Calculated properties

Within LDA, Cr2N6Ti3Zr (space group P2/m) is found to have a DOS near E_F (about ±0.4 eV) of 0.458 states/eV per atom, a spin polarization near the Fermi level of -8.18 % and a highest spin magnetic moment among all atomic sites of 1.587 μB.
Within GGA-PBEsol, Hg_In (3-fold site) in AsIn2N (space group R3m) (sublattice concentration 1/14) is found to have a unit-cell parameter a of 3.844 angstrom, a c-axis lattice parameter of 19.89 angstrom, an average distance from the dopant site to its 3 nearest neighbors of 2.445 angstrom and a change in cell volume per atom of -0.132 %.
A sheet of ordered GaSe0.25S0.75 (space group Cm) (2-layer) was studied in PBE+D3(BJ) (remark: doubtful), where its EA equals 4.17 eV.
When Fe0.5Ni0.5 (alloy, Fm-3m) is measured, the saturation moment per atom is 1.65 μB (magnetisation). tetrataenite (FeNi) was studied in rVV10, where its net magnetic moment μ equals 1.54 μB/atom.